Simulation summary

We ran GGA-PBEsol on Ca₂OF₂ (Cmmm) (at 3 gigapascals) (remark: doubtful) and found that its direction-averaged hole mass mh (harmonic mean) is 2.482 m0.
When rock-salt YAs is calculated with MACE-MPA-0 (machine-learned potential), the average volume per atom is 24.9 A^3/atom. When YAs (Fm-3m) is measured, the volume is 24.21 Å³/atom (diffraction).
When nordenskiöldine (CaB₂SnO₆) is calculated with HSE06@PBE, the computed minimum direct band gap is 5.803 eV.
When Chevrel-phase BaMo₆S₈ (biaxially strained by -1% in the (0001) plane) is calculated with r²SCAN, the electronic density of states near the Fermi level (within about 0.4 eV) is 0.463 states/eV per atom, the E(ε) − E(0) is 1.477 meV atom⁻¹ and the mean in-plane stress (negative in compression) is -1.254 GPa.
We ran WC on TaCo₂ (Fd3̄m) and found that its electronic density of states near the Fermi level (within about 0.2 eV) is 1.542 states/eV per atom and its largest local magnetic moment (spin contribution) is 0.000 μB.
We ran GGA-PBEsol on Mg₂InAl₃O₈ (Cm) (biaxially strained by -1.6% in the (100) plane) and found that its computed band gap is 3.11 eV.
We ran r²SCAN on NaTlCl₃ (Fm3̄m) and found that its average volume per atom is 33.6 A^3/atom.
We ran CHGNet 0.3.0 (machine-learned potential) on Ga₄As₃P (P4̄3m) and found that its Vickers hardness (empirical model) is 1.325 GPa, its longitudinal acoustic velocity (polycrystalline average) is 3.635 km s⁻¹, its polycrystalline transverse sound velocity is 1.345 km s⁻¹ and its Debye temperature ΘD from the average sound velocity is 160.1 K.
When YInAlN3 (C2/m) is calculated with PET-OMAD-S (machine-learned potential), the K0 is 171 GPa.
When Sc3GaO6 (R3) (-1.5% biaxial strain in the (11-20) plane) is calculated with PBEsol0, the computed minimum direct band gap is 6.994 eV.
When a sheet of WMoS4 is calculated with HSE06@PBE, the computed minimum direct band gap is 2.288 eV.
When Ga₄Te₂SeS (P3m1) is calculated with PBE+D3(BJ), the direction-averaged hole mass mh (harmonic mean) is 0.285 m0.
We ran GGA-PBEsol on Ca₂MgCdN₂I₂ (Cmm2) (remark: doubtful) and found that its direction-averaged hole mass mh (harmonic mean) is 2.056 m0.
We ran GGA-PBEsol on Li₂Sr₆SbAsO₁₂ (R3̄) (biaxially strained by -1.6% in the (112̄0) plane) and found that its E(ε) − E(0) is 4.376 meV atom⁻¹ and its mean in-plane stress (negative in compression) is -3.386 GPa.
When Mg₃Zn₃S₅Se (P3m1) is calculated with GGA-PBEsol, the direction-averaged hole mass mh (harmonic mean) is 0.420 m0.
We ran PET-OMat-S+D3(BJ) (machine-learned potential) on TeSe (P3₂21) (biaxially strained by -1.6% in the (0001) plane) and found that its average volume per atom is 27.8 A^3/atom.